Computed values

Crystal & Space group & Case & experimental value & Functional & Computed E_g [eV] \\
\hline
AlInS2 & Pnma, no. 62 & - & - & DFT-LDA & 0.58 \\
vacancy-ordered double perovskite cesium hexaiodotellurate & - & - & optical gap 1.59 eV (UV-vis reflectance) & EV93 & 1.61 \\
Au3Mg2Sb & P-3m1, no. 164 & - & - & DFT (r2SCAN) & 0.00 \\
GaAl2InAs2Sb2 & Pm, no. 6 & - & - & QSGW & 1.13 \\
alpha-GeTe & R3m & at 2 GPa & GeTe (R3m) at ambient pressure: optical gap 0.8 eV (crystalline, approximate absorption edge, probably Burstein-shifted above the true gap) & hybrid DFT (HSE06) & 0.62 \\
Hf3S4Te2 & P3m1 & - & - & DFT-LDA & 0.00 \\
AlCuBe2Te4 & I-42m, no. 121 & at 4.5 GPa & - & hybrid DFT (HSE06) & 2.23 \\
NbTaGe & Fmmm, no. 69 & on the lattice of TaNbSi & - & hybrid DFT (HSE06) & 0.00 \\
RbLiCdO2 & P3m1 & - & - & hybrid DFT (HSE06) & 2.51 \\
GaTi2B6 & R-3m, no. 166 & - & - & hybrid DFT (HSE06) & 0.00 \\
SnCdMgSe2S & Cm, no. 8 & - & - & MN15 & 2.26 \\
SrCO3 (strontium carbonate) & R3m, no. 160 & +0.75% uniaxial strain along [0001] & - & hybrid DFT (HSE06) & 6.25 \\
CaO2 (calcium dioxide) & C2/c, no. 15 & - & - & r2SCANh & 4.68 \\
Al5GaPAs5 & P3m1, no. 156 & -1.2% biaxial strain in the (0001) plane & - & evGW0@r2SCAN & 2.11 \\
HgCd2Mg3Se6 & P3m1, no. 156 & - & - & MVS & 1.96 \\
Ru2CaSrSi2 & P4mm, no. 99 & - & - & hybrid DFT (HSE06) & 0.00 \\
Zn2BaO3 & Immm, no. 71 & - & - & HISS+SOC & 4.00 \\
ZnMg5O6 & P2/m, no. 10 & - & - & mBJ & 5.57 \\
wurtzite carborundum & - & -1.5% uniaxial strain along [0001] & unstrained SiC (2H, P63mc): band gap 3.2 eV & DD-RSH-CAM & 3.51 \\
HgRuZr2 & P4/mmm, no. 123 & - & - & DFT (r2SCAN) & 0.00 \\
Cd5HgZn2Se8 & P3m1 & - & - & DFT (r2SCAN) & 0.65 \\
PbZrBa2O6 & I4/m, no. 87 & - & - & DFT-LDA & 2.20 \\
Mo3Nb2HfN6 & P312, no. 149 & - & - & hybrid DFT (HSE06) & 0.00 \\
Pb2W4La2SiGeC2 & I4mm, no. 107 & - & - & DFT (r2SCAN) & 0.00 \\
Cu2PbSrO2Te2 & P3m1, no. 156 & - & - & hybrid DFT (HSE06) & 0.00 \\
CuMoZr2 & P4/mmm, no. 123 & - & - & hybrid DFT (HSE06) & 0.00 \\
GaAl2PSb2 & Imm2 & - & - & hybrid DFT (HSE06) & 1.11 \\
Sc2SiTe & R-3m, no. 166 & - & - & AM05 & 0.00 \\
Mg5STe4 & R3m, no. 160 & - & - & HSE03+SOC & 2.26 \\
SnHf2Sb3 & P-4m2, no. 115 & - & - & HISS & 0.00 \\
V2N (divanadium nitride) & Pnnm, no. 58 & - & - & hybrid DFT (HSE06) & 0.00 \\
NiRu2Y3 & P4/mmm, no. 123 & +1% biaxial strain in the (110) plane & - & DFT-LDA & 0.00 \\